According to PBE0, Y4Ba3O9 (R3, No. 146) has a calculated widest gap near the Fermi level of 5.578 eV and a calculated gap between filled and empty levels of 5.578 eV. When it is measured, the band gap is 5.59 eV (powder, diffuse reflectance).